{"formula": "monoclinic Au1 La1 S2", "sg": "Pc", "xc": "MACE-MPA-0+D3(BJ) (machine-learned potential)", "formation energy [eV per atom]": -1.38}
{"formula": "tetragonal C1 Cr1 N2 W2", "sg": "I4/mmm", "xc": "PET-OMat-S (machine-learned potential)", "volume [Å³ per atom]": 9.9}
{"formula": "trigonal Hf4 S3 Se7 Sn1", "sg": "P3m1", "case": "+0.8% uniaxial strain along [1-100]", "xc": "PBE0", "calculated smallest direct gap [eV]": 2.643}
{"formula": "Hf6CdBi2", "sg": "P-62m", "xc": "DFT (PBEsol)", "density of states within about 0.2 eV of the Fermi level [states/eV per atom]": 0.532, "shear modulus (Hill average) [GPa]": 47.05, "Young's modulus (Hill average) [GPa]": 124.3, "elastic constant C11 [GPa]": 183.4, "elastic constant C12 [GPa]": 96.38, "elastic constant C13 [GPa]": 88.76}
{"formula": "La2PtLi", "sg": "Pmc21", "xc": "PET-OMat-S (machine-learned potential)", "shear modulus (Hill average) [GPa]": 12.37, "Young's modulus (Hill average) [GPa]": 34.09, "Poisson's ratio (Hill average)": 0.378, "longitudinal speed of sound in a polycrystal [km/s]": 2.898, "transverse speed of sound in a polycrystal [km/s]": 1.285, "elastic Debye temperature [K]": 144.7}
{"formula": "rhombohedral Au4 Y1 Zn1 Zr2", "sg": "R3̄m", "xc": "DFT (PBEsol)", "volume [Å³ per atom]": 19.4}
{"formula": "Mo4SiC2P", "sg": "P-6m2", "xc": "r2SCAN meta-GGA", "density of states within about 0.2 eV of the Fermi level [states/eV per atom]": 0.610}
{"formula": "tetragonal Mo3 Ni2 W3", "sg": "P4mm", "case": "+4.5% shear strain between [001] and [110]", "xc": "DFT-LDA", "calculated band gap [eV]": 0.00}
{"formula": "monoclinic Ag2 Au4 Cd3", "sg": "C2/m", "case": "-2.4% biaxial strain in the (010) plane", "xc": "MACE-MPA-0 (machine-learned potential)", "energy relative to the unstrained cell [meV/atom]": 6.375, "mean in-plane stress, positive in tension [GPa]": -1.932}
{"formula": "monoclinic Ba1 O6 Pd1 Se2", "sg": "C2/c", "xc": "DFT (PBEsol)", "formation energy [eV per atom]": -1.37}
{"formula": "tetragonal Ir2 Mn1 Ta1", "sg": "P4/mmm", "case": "spins parallel", "xc": "DFT (PBEsol)", "largest spin moment on one atom [μB]": 1.944, "density of states within about 0.4 eV of the Fermi level [states/eV per atom]": 0.759, "spin polarisation near the Fermi level [%]": -31.40}
{"formula": "rhombohedral Al6 C3 N2", "sg": "R3̄m", "xc": "HSE06 hybrid DFT", "calculated band gap [eV]": 0.39}
{"formula": "fcc nickel", "case": "+1.5% biaxial strain in the (110) plane", "xc": "SevenNet-0 (machine-learned potential)", "energy relative to the unstrained cell [meV/atom]": 5.639, "mean in-plane stress, positive in tension [GPa]": 5.537}
{"formula": "cadmium germanium phosphide chalcopyrite", "experiment": "volume = 22.15 Å³/atom (diffraction)", "xc": "r2SCAN meta-GGA", "volume [Å³ per atom]": 22.5}
{"formula": "rhombohedral Mg2 O6 Ti1 Zr1", "sg": "R3", "case": "+2.4% biaxial strain in the (11-20) plane, other dimensions held", "xc": "CHGNet 0.3.0 (machine-learned potential)", "energy relative to the unstrained cell [meV/atom]": 11.54, "mean in-plane stress, positive in tension [GPa]": 6.490}
{"formula": "ScHfNO2", "sg": "I212121", "case": "+2% biaxial strain in the (001) plane", "xc": "MACE-MPA-0 (machine-learned potential)", "volume [Å³ per atom]": 12.7}
{"formula": "monoclinic hafnia", "experiment": "volume = 11.53 Å³/atom (diffraction)", "xc": "HSE06 hybrid DFT", "volume [Å³ per atom]": 11.4}
{"formula": "fergusonite LuNbO4", "sg": "C2/c", "case": "on the lattice of DyNbO4", "xc": "DFT (PBEsol)", "mean distance to the nearest neighbour [Å]": 1.955, "mean distance from the Lu site to its 8 nearest neighbours [Å]": 2.338}
{"formula": "tetragonal Ti5 V4 W1", "sg": "P4/mmm", "case": "at 4 GPa", "xc": "r2SCAN+SOC", "density of states within about 0.2 eV of the Fermi level [states/eV per atom]": 1.915}
{"formula": "Si5C3", "sg": "P-4m2", "case": "at 1.5 GPa", "xc": "HSE06 hybrid DFT", "calculated band gap [eV]": 0.00}
{"formula": "tetragonal Ba1 Cu1 P1 Se4", "sg": "I4̄", "xc": "SevenNet-l3i5 (machine-learned potential)", "shear modulus (Hill average) [GPa]": 5.83, "Young's modulus (Hill average) [GPa]": 16.28, "elastic constant C11 [GPa]": 47.79, "elastic constant C12 [GPa]": 27.21, "elastic constant C13 [GPa]": 23.24, "elastic constant C33 [GPa]": 22.74}
{"formula": "Ca2BiInS5", "sg": "Cmc21", "case": "at 6 GPa", "xc": "N12", "hole mass (harmonic mean over directions) [m_e]": 0.676}
{"formula": "cubic perovskite strontium ferrate(IV)", "sg": "Pm3̄m", "experiment": "saturation moment per atom = 0.7 μB (in a saturating field, 4 K, pulsed-field magnetization along [111])", "xc": "SCAN", "magnetic moment [μB per atom]": 0.79}
{"formula": "tetragonal Be1 Ge1 Li1 Na1 Se4", "sg": "I4̄", "case": "-0.5% uniaxial strain along [001]", "xc": "revTPSS", "hole mass (harmonic mean over directions) [m_e]": 0.661, "energy relative to the unstrained cell [meV/atom]": 0.051, "uniaxial stress, positive in tension [GPa]": -0.064}
{"formula": "rhombohedral Cu2 La1 Ni1", "sg": "R3m", "xc": "WC", "density of states within about 0.2 eV of the Fermi level [states/eV per atom]": 0.519, "mean Fermi velocity [10⁵ m/s]": 3.596}
{"formula": "rhombohedral Bi2 Ga1 S6 Sb1", "sg": "R3m", "xc": "r2SCAN+D3(BJ)", "hole mass (harmonic mean over directions) [m_e]": 1.035}
{"formula": "rhombohedral Co2 Ru1 Sc4 Zn1", "sg": "R3̄m", "xc": "DFT (PBEsol)", "density of states within about 0.2 eV of the Fermi level [states/eV per atom]": 0.589, "shear modulus (Hill average) [GPa]": 50.44, "Young's modulus (Hill average) [GPa]": 133.0, "elastic constant C11 [GPa]": 188.6, "elastic constant C12 [GPa]": 93.70, "elastic constant C13 [GPa]": 83.80}
{"formula": "tetragonal N1 O1 Zr4", "sg": "I4₁md", "xc": "SCAN+rVV10", "remark": "doubtful: it includes the strain energy of another functional's geometry", "formation energy [eV per atom]": -1.75}
{"formula": "rhombohedral Au1 Mg4 Pt1 Rh2", "sg": "R3̄m", "case": "+1% biaxial strain in the (0001) plane", "xc": "r2SCAN meta-GGA", "lattice constant a [Å]": 4.465, "lattice constant c [Å]": 21.54, "density [g/cm³]": 9.311, "mean distance to the nearest neighbour [Å]": 2.670, "shortest distance from Rh to its first shell of neighbours [Å]": 2.667, "longest distance from Rh to its first shell of neighbours [Å]": 2.752}
{"formula": "rhombohedral Cd2 Hg1 Mg1 Te4", "sg": "R3m", "xc": "HSE06 hybrid DFT", "calculated band gap [eV]": 1.11}
{"formula": "monoclinic Cr1 Ru2", "sg": "C2/m", "case": "+2.4% biaxial strain in the (001) plane", "xc": "r2SCAN meta-GGA", "volume [Å³ per atom]": 13.3}
{"formula": "tetragonal Ba2 Ca1 F2 Se2", "sg": "P4̄m2", "xc": "SevenNet-0+D3(BJ) (machine-learned potential)", "remark": "without LO-TO splitting", "highest zone-center phonon [cm⁻¹]": 314}